Calculated properties

Crystal	Space group	System	experiment	Functional	Remark	Volume [Å³/atom]
zinc indium selenide (ZnIn2Se4)	Aem2	-	ZnIn2Se4 (I-4): volume 26.60 Å³/atom (diffraction)	PBEsol	-	26
NbCs3O8	I-42m	-	-	MACE-MPA-0 (machine-learned potential)	-	20
Sb2SSeTe	R3m	-	-	MACE-MPA-0+D3(BJ) (machine-learned potential)	-	27
ZnCdMg2O4	R3m	at 3 GPa	-	PET-OMat-S (machine-learned potential)	-	11
GaAuLi2	F-43m	at 5 GPa	GaAuLi2 (F-43m) at ambient pressure: volume 14.81 Å³/atom (diffraction)	PBEsol	-	14
Ag2MgGeTe4	I-4	(001)-plane biaxial strain: -0.8%	-	PBEsol	-	31
Al4As3Sb	Pmm2	-	-	GFN1-xTB (tight binding)	-	23
AlFeV4	P4/mcc	-	-	PBE	-	14
WVO4	Cmmm	-	-	MACE-MPA-0 (machine-learned potential)	doubtful: it relaxed to a cell whose proportions differ from the given one's by over 8%	12
ZrNbC2	R-3m	-	-	PBE	-	12
B2 RuTi	-	-	volume 14.47 Å³/atom (diffraction)	PBE	-	15
Au3CuSn4	C2/m	-3% biaxial strain in the (001) plane	-	PET-OMAD-S (machine-learned potential)	-	21